rhombohedral YOsH₆ (R3̄m)
functional: DFT (LDA)
density of electronic states g(E) within roughly 0.2 eV on either side of the Fermi level: 0.459 states/eV per atom
spin polarization P close to the Fermi level: -13.07 %
largest on-site spin moment: 0.246 Bohr magnetons

rhombohedral HgPbF₆ (R3̄)
functional: PET-MAD-S 1.6 (machine-learned potential)
volume per atom: 16.1 Å^3/atom

monoclinic In₂Ga₂N₃Sb (Pm)
functional: DFT (r2SCAN)
theoretical band-gap energy: 0.00 eV

tetragonal ScTaO₄ (I4̄m2), -2.25% uniaxial strain along [001], other dimensions held
functional: DFT (LDA)
E_strained − E_unstrained: 4.690 meV per atom
tension-positive uniaxial stress: -4.581 GPa

Ca2ThS4 (Cmmm), -3% uniaxial strain along [001]
functional: DFT-PBEsol
lowest optical phonon frequency at Γ (imaginary shown as negative): 60.20 1/cm
ε∞ (isotropic average): 5.126
long-wavelength index of refraction (isotropic average): 2.264

beta-GaSe
functional: r2SCAN+D3(BJ)-ATM
volume per atom: 24.7 Å^3/atom
experiment: volume 24.13 Å³/atom (diffraction)

BaSrAs2 (P-6m2)
functional: DFT (r2SCAN)
formation energy from the elements: -1.29 eV atom⁻¹

tetragonal MgZn₄Se₅ (I4̄m2)
functional: r2SCAN+D4
lowest optical phonon frequency at Γ (imaginary shown as negative): 48.84 1/cm
ε∞ (isotropic average): 5.885
long-wavelength index of refraction (isotropic average): 2.426
optical birefringence (extraordinary minus ordinary): -0.027

tetragonal TaPt₆Al (P4/mmm)
functional: DFT-PBEsol
c33: 376.3 GPa
c44: 132.6 GPa
ν (Hill average): 0.317
polycrystalline longitudinal sound velocity: 4.676 km s⁻¹
vt (polycrystal): 2.421 km s⁻¹
θD from elastic constants: 327.1 K

Ta2W (P4/nmm)
functional: DFT (r2SCAN)
lowest optical phonon frequency at Γ (imaginary shown as negative): 75.25 1/cm

tetragonal Ca₄BiSeSI (I4̄m2)
functional: DFT-PBEsol
remark: doubtful
static k value: 23.4

hexagonal RbZnP (P6̄m2)
functional: DFT-PBEsol
volume per atom: 25.3 Å^3/atom

tetragonal Cu₂CoI₄ (I4̄2m)
functional: MACE-MPA-0 (machine-learned potential)
G_Hill: 9.13 GPa
E_Hill: 23.30 GPa
ν (Hill average): 0.275
polycrystalline longitudinal sound velocity: 2.385 km s⁻¹
vt (polycrystal): 1.327 km s⁻¹
θD from elastic constants: 139.0 K

monoclinic CdHg₂ZnS₄ (Cm)
functional: Stillinger-Weber (force field)
volume per atom: 23.6 Å^3/atom

tetragonal BaFe₂C₂ (I4/mmm), +3% biaxial strain in the (001) plane
functional: SOGGA
density of electronic states g(E) within roughly 0.2 eV on either side of the Fermi level: 0.496 states/eV per atom
E_strained − E_unstrained: 26.61 meV per atom
average of the two in-plane principal stresses (tension taken as positive): 10.50 GPa

tetragonal CoPdP (P4/nmm)
functional: DFT-PBEsol
volume per atom: 12.2 Å^3/atom

monoclinic Al₄SiGe₃P₄ (Cm), -1% biaxial strain in the (001) plane
functional: DFT (r2SCAN)
remark: doubtful
ε∞ (isotropic average): 9.555
long-wavelength index of refraction (isotropic average): 3.091

triclinic AlPS₂Se₂ (P1)
functional: DFT (r2SCAN)
formation energy from the elements: -0.59 eV atom⁻¹

trigonal In₄N₃P (P3m1)
functional: DFT-PBEsol
volume per atom: 17.6 Å^3/atom

monoclinic BeMg₃SeTeS₂ (Cm), -0.8% uniaxial strain along [010]
functional: DFT-PBEsol
remark: without LO-TO splitting
highest phonon wavenumber at q = 0 (without LO–TO splitting): 498 1/cm

Sr2Au2ZnSi5 (Amm2), +1% uniaxial strain along [100], other dimensions held
functional: MACE-MPA-0 (machine-learned potential)
remark: without LO-TO splitting
highest phonon wavenumber at q = 0 (without LO–TO splitting): 320 1/cm

monoclinic RbGeH₂ (C2)
functional: DFT-PBEsol
static k value: 6.0

tetragonal PbMg₄SeTe₄ (I4/mmm), at 2 GPa
functional: DFT (r2SCAN)
volume per atom: 26.0 Å^3/atom

trigonal KCdYF₆ (P312)
functional: optB88-vdW
theoretical band-gap energy: 5.01 eV